C6H6Cl2N2OPd (P21/c): calculated and measured properties

Volume. Calculations give 11.79 Å³/atom with r²SCAN+rVV10. Experiment gives 12.25 Å³/atom (200 K, diffraction).